DFT results

Within r2SCAN, a Hg_Cu center in Zn2CuSr2Sb3 in P63/mmc, #194 (1 of 6 replaced) is found to have an a of 4.554 Å, a unit-cell parameter c of 24.18 Å, an average of the 3 shortest interatomic distances from the doping site of 2.806 Å and a per-atom volume change ΔV/V0 of 1.257 %. An Ir_Si center in CdI2-type SiS2 (1 of 9 replaced) was studied in r2SCAN+D3(BJ), where its a equals 3.307 Å and its average of the 6 shortest interatomic distances from the doping site equals 2.341 Å. Within r2SCAN, a Sc_Ta center (site 1 of 2) in Mo13Ta3 in Amm2, #38 (1 of 6 replaced) is found to have an a of 8.984 Å, a unit-cell parameter b of 6.360 Å, a unit-cell parameter c of 8.988 Å, an average of the 8 shortest interatomic distances from the doping site of 2.791 Å and a per-atom volume change ΔV/V0 of 0.218 %. Within r2SCAN, Zr2NbPd in P4/mmm is found to have an a of 3.371 Å and a unit-cell parameter c of 6.804 Å. Within PBEsol, Ni5Pd2Pt2 in C2/m, #12 is found to have an a of 10.94 Å, a unit-cell parameter b of 3.725 Å, a unit-cell parameter c of 5.812 Å, a D_calc of 13.25 g/cm3, an average nearest-neighbour interatomic distance of 2.509 Å and a conventional-cell β of 108.5 °. Cr substituting for Mn in MnGa2Se4 in I-4 (1 in 5) was studied in r2SCAN, where its a equals 5.751 Å, its unit-cell parameter c equals 10.69 Å, its average of the 4 shortest interatomic distances from the doping site equals 2.519 Å and its per-atom volume change ΔV/V0 equals 0.251 %. YCaPS in R3m, #160 was studied in HSE06, where its a equals 4.028 Å, its unit-cell parameter c equals 19.87 Å, its D_calc equals 3.426 g/cm3, its average nearest-neighbour interatomic distance equals 2.818 Å and its average distance from S to its 6 nearest neighbors equals 2.890 Å. Within r2SCAN, NaF3 in R-3m is found to have an a of 3.610 Å and a unit-cell parameter c of 15.83 Å. Within PBEsol, Zn2CdMg3S6 in Cm, #8 is found to have an a of 6.827 Å, a unit-cell parameter b of 3.946 Å, a unit-cell parameter c of 19.52 Å, a D_calc of 3.233 g/cm3, an average nearest-neighbour interatomic distance of 2.387 Å and an average distance from S to its 4 nearest neighbors of 2.419 Å. Within r2SCAN, CrVO4-type InPO4 in Cmcm is found to have an a of 5.334 Å, a unit-cell parameter b of 8.029 Å and a unit-cell parameter c of 6.813 Å. In the lab, it shows a = 5.321, b = 8.01, c = 6.795 Å (powder, X-ray diffraction, on the paper's own axes). Within r2SCAN, Al3Hf12Mg in P4/mmm, #123 is found to have an a of 4.344 Å and a unit-cell parameter c of 17.37 Å. Al substituting for Zn in VZn3Ga3 in R-3m (1 in 12) was studied in r2SCAN, where its a equals 5.296 Å, its unit-cell parameter c equals 13.47 Å, its average of the 10 shortest interatomic distances from the doping site equals 2.701 Å and its per-atom volume change ΔV/V0 equals 0.230 %. In5Al3N8 in Pm was studied in HSE06, where its a equals 5.393 Å, its unit-cell parameter b equals 6.727 Å and its unit-cell parameter c equals 5.878 Å. An As_Sn center in Sn2Pd6P in P31m, #157 (1 of 12 replaced) was studied in r2SCAN, where its a equals 6.963 Å, its unit-cell parameter c equals 3.428 Å, its average of the 9 shortest interatomic distances from the doping site equals 2.669 Å and its per-atom volume change ΔV/V0 equals -0.582 %. A Ga_In center in In3RhMg3 in P63/mmc, #194 (1 of 12 replaced) was studied in r2SCAN, where its a equals 8.627 Å, its unit-cell parameter c equals 4.431 Å, its average of the 11 shortest interatomic distances from the doping site equals 3.049 Å and its per-atom volume change ΔV/V0 equals -1.334 %. Within r2SCAN, a Mg_Au center in AuYCaSeTe2 in Cmcm, #63 (1 of 6 replaced) is found to have an a of 4.256 Å, a unit-cell parameter b of 14.32 Å, a unit-cell parameter c of 10.84 Å, an average of the 4 shortest interatomic distances from the doping site of 2.633 Å and a per-atom volume change ΔV/V0 of 0.476 %. A Ge_Ga center (site 1 of 3) in Ga3InTe3Se in P3m1, #156 (1 of 12 replaced) was studied in r2SCAN+D3(BJ), where its a equals 4.061 Å, its unit-cell parameter c equals 16.96 Å, its average of the 4 shortest interatomic distances from the doping site equals 2.645 Å and its per-atom volume change ΔV/V0 equals -0.528 %. Within PBEsol, BaCuO2 in P21/m is found to have an a of 3.925 Å, a unit-cell parameter b of 4.008 Å, a unit-cell parameter c of 8.412 Å, a D_calc of 6.010 g/cm3, an average nearest-neighbour interatomic distance of 2.054 Å and an average distance from Ba to its 7 nearest neighbors of 2.746 Å. Within PBEsol, a Eu_Ca center in BiPd6Ca in P4/mmm, #123 (1 of 4 replaced) is found to have an a of 4.069 Å, a unit-cell parameter c of 8.097 Å, an average of the 12 shortest interatomic distances from the doping site of 2.897 Å and a per-atom volume change ΔV/V0 of 0.519 %. LaSb2O4I in P4/mmm was studied in HSE06, where its a equals 3.890 Å, its unit-cell parameter c equals 9.613 Å, its D_calc equals 6.543 g/cm3, its average nearest-neighbour interatomic distance equals 2.393 Å and its average distance from Sb to its 4 nearest neighbors equals 2.182 Å. Within r2SCAN, Al5GaSrBa4 in P-6m2, #187 is found to have an a of 6.027 Å and a unit-cell parameter c of 10.99 Å. Within r2SCAN, a two-dimensional (2D) nanosheet of Sb4Se3Te3 is found to have an a of 4.166 Å, a unit-cell parameter b of 7.219 Å and a thickness between the outermost atoms of 7.155 Å. A Ge_Bi center in VBiZn2O6 in P-1, #2 (1 of 4 replaced) was studied in HSE06, where its a equals 5.780 Å, its unit-cell parameter b equals 6.848 Å, its unit-cell parameter c equals 6.924 Å, its average of the 3 shortest interatomic distances from the doping site equals 1.808 Å and its per-atom volume change ΔV/V0 equals -0.597 %. AlCo5NbTi in Pmm2, #25 was studied in r2SCAN, where its a equals 3.415 Å, its unit-cell parameter b equals 3.717 Å and its unit-cell parameter c equals 7.529 Å. Within r2SCAN, Au2PtMg3 in P4/mmm, #123 is found to have an a of 3.188 Å, a unit-cell parameter c of 9.915 Å, a D_calc of 10.90 g/cm3, an average nearest-neighbour interatomic distance of 2.779 Å and a shortest interatomic distance of 2.729 Å. Within PBEsol, Al3CrHf3Ge2 in P31m, #157 is found to have an a of 6.557 Å and a unit-cell parameter c of 4.015 Å. A H_O center in Bi2O2Te in I4/mmm, #139 (10% H-doped) was studied in PBEsol, where its a equals 3.974 Å, its unit-cell parameter c equals 12.59 Å, its average of the 4 shortest interatomic distances from the doping site equals 2.417 Å and its per-atom volume change ΔV/V0 equals 0.005 %. arsenopyrite-type RhP2 in P21/c, #14 was studied in r2SCAN, where its a equals 5.766 Å, its unit-cell parameter b equals 5.810 Å and its unit-cell parameter c equals 5.858 Å. Experiment gives it a = 5.74, b = 5.79, c = 5.83 Å (powder, on the paper's own axes). Within HSE06, La2Se3 in P21/m, #11 is found to have an a of 8.352 Å, a unit-cell parameter b of 4.273 Å and a unit-cell parameter c of 8.536 Å. Within r2SCAN, an Au_Pt center in PtCo2Hf5 in Fmmm, #69 (1 of 4 replaced) is found to have an a of 9.067 Å, a unit-cell parameter b of 9.756 Å, a unit-cell parameter c of 13.06 Å, an average of the 10 shortest interatomic distances from the doping site of 2.965 Å and a per-atom volume change ΔV/V0 of 0.471 %. Sn substituting for Ir in Cr3Ir in Pm-3n (1 in 8) was studied in r2SCAN, where its a equals 4.633 Å, its average of the 12 shortest interatomic distances from the doping site equals 2.665 Å and its per-atom volume change ΔV/V0 equals 1.462 %. Within r2SCAN+D3(BJ), an I_Te center in CdI2-type HfTe2 (1 of 18 replaced) is found to have an a of 3.973 Å, a unit-cell parameter c of 6.785 Å, an average of the 3 shortest interatomic distances from the doping site of 2.998 Å and a per-atom volume change ΔV/V0 of 0.358 %.